Simulation summary

| formula | space group | experiment | method | calculated band gap [eV] |
|---|---|---|---|---|
| tetragonal Ca2ZnN2 | I4/mmm | optical gap = 1.6 eV (roughly, an indirect gap, at 300 K, by diffuse reflectance, on a polycrystal) | HSE | 1.7 |
| tetragonal Nb3Se2 | I4/mmm | - | vdW-DF-cx | 0.0 |
| black phosphorus (P) | - | band gap = 0.35 eV (orthorhombic black phosphorus (A17)) | r²SCAN | 0.2 |
| orthorhombic ZnSiAsP | I212121 | - | r²SCAN | 1.4 |
| trigonal FeCoGa | P-3m1 | - | r²SCAN | 0.0 |
| tetragonal YAgTe2 | P-421m | - | r²SCAN | 1.1 |
| Ag2GeTeS2 | Cmc21 | - | HSE06+D3 | 1.5 |
| trigonal Ba3Ga3NbSi2O14 | P321 | - | HSE | 5.2 |
| tetragonal AgCuZnSiTe4 | I-4 | - | DD-r2SCANH with spin-orbit coupling | 1.4 |
| BiInTa2O8 | P2/c | - | HSE | 4.5 |
| rhombohedral ScIn(BO3)2 | R-3 | - | HSE | 6.0 |
| orthorhombic La3WO7 | Pnma | - | HSE | 1.5 |
| orthorhombic VBO4 | C2221 | - | DD-r2SCANH | 5.7 |
| monoclinic Li3LuI6 | C2 | - | r²SCAN | 3.9 |
| MgHgZn2S4 | I-42m | - | DD-r2SCANH with spin-orbit coupling | 3.2 |
| monoclinic AlNbO4 | - | - | HSE | 5.2 |
| orthorhombic SnO2 | Fdd2 | SnO2 (tetragonal, P42/mnm): band gap = 3.6 eV | HSE | 3.8 |
| tetragonal In2BiSb | I-42d | - | rev-vdW-DF2 | 0.0 |
| orthorhombic BaLaInO4 | Pca21 | - | HSE | 4.2 |
| tetragonal GdAuTe2 | P-421m | - | HSE | 0.9 |
| trigonal MgZn4S5 | P3m1 | - | HSE | 3.5 |
| cubic Zr3WN6 | Ia-3 | - | r²SCAN | 1.3 |
| orthorhombic MgZnS2 | Pna21 | - | DD-RSH-CAM with spin-orbit coupling | 4.9 |
| orthorhombic Ca2Si | - | band gap = 0.9 eV (298 K) | HSE | 0.7 |